With GFN1-xTB (tight binding), we obtain for Ag5FBr4 [I4/mmm, No. 139] an average electron effective mass of 0.87 m_0.
With DFT (PBEsol), we obtain for Zr4Ta3N7 [C2/m, No. 12] an electronic DOS in a window of about ±0.4 eV centered on the Fermi energy of 0.376 states/eV per atom.
With DFT (PBEsol), we obtain for Si7C [P3m1, No. 156] (using the Ge7C cell parameters) an electronic DOS in a window of about ±0.2 eV centered on the Fermi energy of 0.080 states/eV per atom.
With DFT-LDA, we obtain for MgCdS2 [P3m1, No. 156] an atomic volume of 23.0 Å³/atom.
With MACE-MPA-0 (machine-learned potential), we obtain for Na2AgI3 [P-3m1, No. 164] (remark: without LO-TO splitting) an ω_max(Γ) of 184 cm⁻¹.
With DFT-LDA, we obtain for a sheet of GeSe (-1% uniaxial strain in its plane, at right angles to a shortest lattice vector) an ionization potential of 4.45 eV.
With DFT (PBEsol), we obtain for YInSc8Ga2N12 [C2/m, No. 12] an atomic volume of 11.3 Å³/atom.
Calculations on Cd2SeTe [R-3m, No. 166] with r2SCAN+rVV10 yield a D_calc of 7.106 g/cm3, an average nearest-neighbour interatomic distance of 2.900 angstrom, a lattice parameter a of 4.132 angstrom, a lattice constant c of 20.46 angstrom and a smallest separation between any cadmium atom and another atom of 2.867 angstrom.
Calculations on HfSiC2 [P3m1] (P3m1 order with 25% unlike pairs) with DFT (PBEsol) yield an atomic volume of 13.0 Å³/atom.
With WC, we obtain for Rb2O6BrCl [Cm, No. 8] (remark: doubtful: it includes the strain energy of another functional's geometry) a formation energy per atom of -0.73 eV/atom.
Calculations on HfZrO4 [C2/m, No. 12] with DFT (r2SCAN) yield a formation energy per atom of -3.78 eV/atom.
With DFT (PBEsol), we obtain for LaRh3 [R-3m] (-2% uniaxial strain along [11-20]) an electronic DOS in a window of about ±0.4 eV centered on the Fermi energy of 0.932 states/eV per atom, a total energy per atom referenced to zero strain of 1.465 meV/atom and a tension-positive uniaxial stress of -2.666 GPa.
With DFT (PBEsol), we obtain for Ca2AsCl [P3m1] a formation energy per atom of -1.65 eV/atom.
Calculations on PtCu2Al3 [P4/mmm] (+3.38% shear strain between [001] and [100]) with DFT (PBEsol) yield an electronic DOS in a window of about ±0.2 eV centered on the Fermi energy of 0.264 states/eV per atom, a total energy per atom referenced to zero strain of 4.375 meV/atom and a stress in shear of 3.158 GPa.
Calculations on MgV2F8 [I4/mmm, No. 139] with DFT (r2SCAN) yield a largest on-site spin moment of 1.900 μB.
Calculations on GaAl2P3 [Imm2, No. 44] (using the GaAl2As3 cell parameters) with DFT (PBEsol) yield a calculated band gap of 1.67 eV.
With DFT (PBE), we obtain for CuRu3Al2 [P-3m1, No. 164] (using the NbRu3Al2 cell parameters) a calculated band gap of 0.00 eV.
Calculations on Zn3S2Te [I-4m2] (-4.5% biaxial strain in the (001) plane) with DFT-LDA yield a total energy per atom referenced to zero strain of 24.94 meV/atom and an average in-plane normal stress (+ tensile, − compressive) of -4.416 GPa.
With DFT (PBE), we obtain for RuGa [Pm-3m, No. 221] (using the CoGa cell parameters) an average nearest-neighbour interatomic distance of 2.497 angstrom and a mean distance d_avg of the 8 nearest atoms from the Ru site of 2.497 angstrom.
Calculations on InGa3Sb4 [P-43m, No. 215] with B3LYP (remark: doubtful: the run may have ended in a false, metastable or unconverged electronic or spin state) yield a calculated minimum direct band gap of 0.631 eV. In the lab, Ga0.75In0.25Sb (alloy, F-43m) shows a band gap of 0.5 eV (polycrystal, 300 K, electrical and optical).
Calculations on Sr2Ca2As2O [Cmm2, No. 35] ((100) plane strained biaxially by +1%) with LAK yield a calculated band gap of 1.79 eV.
Calculations on SrNi2Ge2 [I4/mmm] with DFT (PBE) yield an electronic DOS in a window of about ±0.2 eV centered on the Fermi energy of 0.638 states/eV per atom.
With TPSS, we obtain for Ti2CN [R-3m, No. 166] (+3% biaxial strain in (0001), no Poisson relaxation) an electronic DOS in a window of about ±0.2 eV centered on the Fermi energy of 0.347 states/eV per atom and an average Fermi velocity of 5.668 10⁵ m/s.
Calculations on stumpflite (PtSb) ((0001) plane strained biaxially by +1%) with DFT (PBE) yield an atomic volume of 21.7 Å³/atom. As measured, unstrained PtSb (P63/mmc) has a volume of 20.20 Å³/atom (diffraction).
Calculations on Hf2Ta3V2C7 [R3m, No. 160] ((0001) plane strained biaxially by +1.2%) with MACE-MPA-0 (machine-learned potential) yield an atomic volume of 11.1 Å³/atom.
Calculations on Zn2GeP2Cl2 [C2, No. 5] with DFT (PBE) yield a calculated minimum direct band gap of 0.779 eV.
With GW (G₀W₀@PBEsol), we obtain for ZrS2 [P-3m1] (-0.5% biaxial strain in the (0001) plane) a calculated band gap of 1.41 eV. Experiment gives unstrained ZrS2 (1T, P-3m1) a band gap of 1.68 eV.
With DFT (PBE), we obtain for Mg2Cd2Se3Te [Cm, No. 8] a θ_D from elastic constants of 196.9 K.
With DFT (PBE), we obtain for BaSrHf2O6 [P4/mmm] (+2% biaxial strain in the (001) plane) an atomic volume of 14.9 Å³/atom.
With rSCAN, we obtain for W3MoSe6Te2 [Pmm2] (+5.4% shear strain between [010] and [001]) an average electron effective mass of 0.71 m_0.
Calculations on HfTiNb2Si4 [Pm, No. 6] with DFT (r2SCAN) yield an electronic DOS in a window of about ±0.2 eV centered on the Fermi energy of 0.453 states/eV per atom.
With GFN1-xTB (tight binding), we obtain for InGa2N3 [Cm, No. 8] ((100) plane strained biaxially by -1%) a total energy per atom referenced to zero strain of 1.615 meV/atom and an average in-plane normal stress (+ tensile, − compressive) of -1.872 GPa.